compound, space group, case, theory, remark, result, experimental value
PuAs, Fm-3m, -, DFT-r2SCAN, -, density of states within about 0.4 eV of the Fermi level 1.671 states/eV per atom; spin polarisation near the Fermi level 98.81 %; largest spin moment on one atom 4.798 μB, "ordered moment = 0.75 μB (single crystal, for Pu, neutron diffraction)"
Sr2RhNi3Sb4, C222, "nickel-site copper (4-fold site), 1 in 9", DFT-r2SCAN, -, density of states within about 0.4 eV of the Fermi level 0.559 states/eV per atom, -
Mn4FeGe3, P-31m, "neutral Fe vacancy, 32-atom cell", DFT-r2SCAN, -, density of states within about 0.4 eV of the Fermi level 0.423 states/eV per atom; spin polarisation near the Fermi level -18.77 %; net spin moment of the cell 58.81 μB; largest spin moment on one atom 3.561 μB, -
Nb3Au2, I4/mmm, "gold-site copper, 1 in 10", r²SCAN+SOC, -, density of states within about 0.4 eV of the Fermi level 0.619 states/eV per atom, -
Ba3MnN3, P63/m, -, DFT-HSE06, -, density of states within about 0.4 eV of the Fermi level 0.242 states/eV per atom; spin polarisation near the Fermi level 63.07 %; largest spin moment on one atom 1.470 μB, -
Li2PdSb, F-43m, "neutral antisite lithium on the antimony sublattice, 32-atom cell", DFT-r2SCAN, -, density of states within about 0.4 eV of the Fermi level 0.301 states/eV per atom, -
TaMoSi2C4, P3m1, "molybdenum-site scandium, 1 in 4", DFT-HSE06, -, density of states within about 0.4 eV of the Fermi level 0.239 states/eV per atom, -
bismuth-I, -, "substitutional germanium, 1 in 32", AM05, doubtful, density of states within about 0.4 eV of the Fermi level 0.260 states/eV per atom, -
HfTiSe3Te, P2_1/m, -, rev-vdW-DF2, -, density of states within about 0.4 eV of the Fermi level 0.401 states/eV per atom, -
RuNi4Al5, P4/m, "neutral antisite ruthenium on the nickel sublattice, 30-atom cell", DFT-PBEsol, -, density of states within about 0.4 eV of the Fermi level 0.440 states/eV per atom, -
PtNiAl3, P3m1, "neutral Al vacancy (site 1 of 9), 45-atom cell", DFT-r2SCAN, -, density of states within about 0.4 eV of the Fermi level 0.262 states/eV per atom, -
copper sulfate, P-42c, "oxygen-site nitrogen, 1 in 16", mBEEF, "doubtful: the cells may differ in a second way, such as a distortion that only some of them made, so their differences needn't come from the stated change", density of states within about 0.4 eV of the Fermi level 0.037 states/eV per atom; spin polarisation near the Fermi level -37.55 %, -
V3Al2C, P4_132, "aluminum-site lead, 1 in 8", DFT-r2SCAN, -, density of states within about 0.4 eV of the Fermi level 0.528 states/eV per atom, -
Rb2NaVF6, Fm-3m, -, AM05, -, density of states within about 0.4 eV of the Fermi level 0.419 states/eV per atom; spin polarisation near the Fermi level 100 %; largest spin moment on one atom 1.812 μB, -
TlSe-type InGaSe2, I4/mcm, "neutral indium monovacancy, 32-atom cell", HSEsol, doubtful: a reported test of magnetic order or of stability may not show what is said of it, density of states within about 0.4 eV of the Fermi level 0.203 states/eV per atom, -
Y2PtCu4Ga3, P-4m2, -, BEEF-vdW, -, density of states within about 0.4 eV of the Fermi level 0.530 states/eV per atom, -
Cs2BiF6, P-3m1, "neutral cesium monovacancy, 27-atom cell", DFT-HSE06, "doubtful: the average over energy may be far from the value at the Fermi level itself, and can even change the other way", density of states within about 0.4 eV of the Fermi level 0.308 states/eV per atom, -
NiCuAl2, Fm-3m, "Li substituting for Cu, 1 in 8", HISS, -, density of states within about 0.4 eV of the Fermi level 0.165 states/eV per atom, -
Hf2Sb, I4/mmm, "Bi substituting for Sb, 1 in 16", DFT-PBEsol, -, density of states within about 0.4 eV of the Fermi level 0.712 states/eV per atom, -
Rh3Sn4, R-3m, "rhodium-site cobalt (next to 2 Rh and 6 Sn), 1 in 12", DFT-HSE06, -, density of states within about 0.4 eV of the Fermi level 0.359 states/eV per atom, -
RuCu3Al4, P4/mmm, -, rMS-RPBEl, -, density of states within about 0.4 eV of the Fermi level 0.336 states/eV per atom, -
Pd2AuZn3, P4/mmm, "neutral antisite zinc on the palladium sublattice, 24-atom cell", DFT-HSE06, -, density of states within about 0.4 eV of the Fermi level 0.279 states/eV per atom, -
BaPtAl6, P4/mmm, "neutral H interstitial, 32-atom cell", mBEEF, -, density of states within about 0.4 eV of the Fermi level 0.278 states/eV per atom, -
NbSn3S7Se, P3m1, -, r²SCAN+SOC, -, density of states within about 0.4 eV of the Fermi level 0.194 states/eV per atom, -